Calculated properties

RhPt2Zn in Cmmm ((001)-plane biaxial strain: -3%) was studied in HSEsol, where its density of states N(E) averaged over approximately E_F ± 0.2 eV equals 0.539 states/eV per atom, its ⟨v_F⟩ equals 6.212 10⁵ m/s, its strain energy equals 33.26 meV atom⁻¹ and its mean biaxial stress (tension positive) equals -14.01 GPa. PtIr2Cu3 in P-6m2 ((0001)-plane biaxial strain: +2.25%) was studied in rev-vdW-DF2, where its density of states N(E) averaged over approximately E_F ± 0.2 eV equals 1.232 states/eV per atom and its mean biaxial stress (tension positive) equals 9.040 GPa. MgGaAl in I4mm was studied in HSE12s (remark: doubtful: the k-mesh, or the interpolation on it, may be too coarse), where its density of states N(E) averaged over approximately E_F ± 0.2 eV equals 0.390 states/eV per atom and its ⟨v_F⟩ equals 10.64 10⁵ m/s. ditantalum silicide in I4/mcm (+2.4% uniaxial deformation along [100], cell otherwise fixed) was studied in LDA (VWN), where its density of states N(E) averaged over approximately E_F ± 0.2 eV equals 0.577 states/eV per atom. Within DFT (PBEsol), Cr2Ni in Fmmm (cell parameters taken from Nb2Ni) is found to have a density of states N(E) averaged over approximately E_F ± 0.2 eV of 1.706 states/eV per atom and a ⟨v_F⟩ of 1.889 10⁵ m/s. Within optB88-vdW, Ca4TeSI2 in P2/m is found to have a density of states N(E) averaged over approximately E_F ± 0.2 eV of 0.538 states/eV per atom. CaLa2Te3 in P-3m1 (+1.8% shear strain between [0001] and [1-100]) was studied in DFT (r2SCAN), where its density of states N(E) averaged over approximately E_F ± 0.2 eV equals 0.452 states/eV per atom, its strain energy equals 1.408 meV atom⁻¹ and its stress in shear equals 0.746 GPa. Within DFT (r2SCAN), In2GaAs2Sb in P3m1 (under uniaxial strain of +1.6% in the [0001] direction) is found to have a density of states N(E) averaged over approximately E_F ± 0.2 eV of 0.049 states/eV per atom, a strain energy of 2.194 meV atom⁻¹ and an applied uniaxial stress (σ > 0 for tension) of 1.534 GPa. Within DFT (r2SCAN), GaB4N3P2 in Cm is found to have a density of states N(E) averaged over approximately E_F ± 0.2 eV of 0.108 states/eV per atom. Within hybrid DFT (HSE06), Si4C3Ge in P-43m (at a pressure of 16 GPa) is found to have a density of states N(E) averaged over approximately E_F ± 0.2 eV of 0.079 states/eV per atom. Within rMS-RPBEl, Cu2Pt3 in P-3m1 is found to have a density of states N(E) averaged over approximately E_F ± 0.2 eV of 1.401 states/eV per atom. In the lab, Mn3Sn (P63/mmc) shows an ordered moment of 3 μB (hexagonal, AB-stacked breathing kagome, for Mn, neutron diffraction). D019 Mn3Sn was studied in DFT (PBEsol), where its density of states N(E) averaged over approximately E_F ± 0.2 eV equals 1.042 states/eV per atom, its electron spin polarization in an energy window around E_F equals 23.25 % and its maximum local spin moment equals 1.659 μ_B. Within DFT-LDA, niobium subnitride in R-3m is found to have a density of states N(E) averaged over approximately E_F ± 0.2 eV of 0.662 states/eV per atom and a ⟨v_F⟩ of 4.421 10⁵ m/s. ScMo2B6 in P6/mmm was studied in DFT (PBEsol), where its density of states N(E) averaged over approximately E_F ± 0.2 eV equals 0.412 states/eV per atom, its arithmetic mean of the Voigt and Reuss shear moduli equals 195.8 GPa, its E_VRH equals 477.4 GPa, its elastic stiffness coefficient c11 equals 589.8 GPa, its elastic stiffness coefficient c12 equals 108.2 GPa and its elastic stiffness coefficient c13 equals 203.2 GPa. Within DFT (r2SCAN), ZnMg in R-3m is found to have a density of states N(E) averaged over approximately E_F ± 0.2 eV of 0.397 states/eV per atom, a ħω_p (directional average) of 8.858 eV, an ab-plane unscreened plasma frequency of 9.190 eV, a ħω_p,c of 8.152 eV, a ρ_0λ averaged over transport directions of 8.118 10⁻¹⁶ Ω m² and a basal-plane ρλ of 7.683 10⁻¹⁶ Ω m². alpha-zirconium in P6_3/mmc (sheared by +4.5% between the [11-20] and [0001] axes) was studied in DFT (PBEsol), where its density of states N(E) averaged over approximately E_F ± 0.2 eV equals 1.092 states/eV per atom, its ⟨v_F⟩ equals 3.007 10⁵ m/s, its ħω_p (directional average) equals 4.136 eV, its ρ_0λ averaged over transport directions equals 12.66 10⁻¹⁶ Ω m², its strain energy equals 2.708 meV atom⁻¹ and its stress in shear equals 0.933 GPa.